Computed values

We ran HSEsol on Sr4Ni4Sn2Si5Ge (Cm) and found that its calculated band-gap energy is 0.0 eV. As measured, Be3N2 (Ia-3) has a band gap of 3.8 eV (film, ellipsometry). We ran HSE06 on the hexagonal Be3N2 (10-10) surface (4.9 Å thin film) and found that its calculated band-gap energy is 3.9 eV. We ran HSE06 on the (100) surface of TiVAs (P4/nmm) (7.1 Å film) and found that its calculated band-gap energy is 0.0 eV. We ran DD-r2SCANH on MgZn2SSe2 (Cm) and found that its calculated band-gap energy is 3.5 eV.